DFT results

Ca<sub>2</sub>Al<sub>2</sub>O<sub>5</sub> (dicalcium aluminate) (Ima2) / DFT-HSE06 / theoretical band gap: 5.33 eV
CuV<sub>5</sub>O<sub>12</sub> (C2) / r2SCAN+U / largest atomic moment: 1.43 μB / magnetisation: 0.10 T / lead of parallel spins over the best other order: 2 meV per magnetic atom
Ba<sub>2</sub>ZnSi<sub>2</sub>O<sub>7</sub> (C2/c) / DFT-r2SCAN / volume: 14.9 Å³ per atom [lab value: volume = 14.81 Å³/atom (293 K, diffraction)]
AgIn<sub>2</sub>SbTe<sub>2</sub> (I-4m2) / DFT-HSE06 / theoretical least direct gap: 0.50 eV / theoretical band gap with spin-orbit coupling: 0.27 eV
Sc<sub>2</sub>TiN<sub>3</sub> (I4/mmm) / DFT-r2SCAN / bulk modulus: 235 GPa
Ca<sub>2</sub>MnF<sub>6</sub> (P-3m1) / r2SCAN+U / bulk modulus: 97 GPa
Rb<sub>2</sub>Te<sub>5</sub> (C2/m) / DFT-HSE06 / theoretical band gap: 0.83 eV
Ca2Ru2O7 (Fd-3m) / DFT-r2SCAN / energy of formation: -1.97 eV per atom
chalcopyrite BeGeP<sub>2</sub> / DFT-r2SCAN / energy of formation: -0.34 eV per atom
Ni (Fm-3m), (100) surface / DFT-r2SCAN / surface energy: 2.56 J/m² [lab value: Ni (Fm-3m): mean surface energy = 1.86 J/m² (in ultra high vacuum or helium)]
SrICl (Pnma) / r2SCAN+rVV10 / theoretical band gap: 4.94 eV
hexagonal cadmium selenide, (10-10) surface plane / r2SCAN+rVV10 / surface energy: 0.43 J/m²
PbSiF<sub>6</sub> (lead fluosilicate) (R-3m) / DFT-r2SCAN / net moment: 0.00 μB per atom
Cd<sub>8</sub>Se<sub>7</sub>S (F-43m) / DFT-HSE06 / bulk modulus in HSE06: 52 GPa / shear modulus in HSE06: 17 GPa / Young's modulus in HSE06: 46 GPa
Fe<sub>3</sub>CoB<sub>4</sub> (Pm) / DFT-r2SCAN / bulk modulus: 237 GPa
Y<sub>2</sub>Ir<sub>2</sub>Ge (C2/c), (001) surface plane / DFT-r2SCAN / work function: 3.21 eV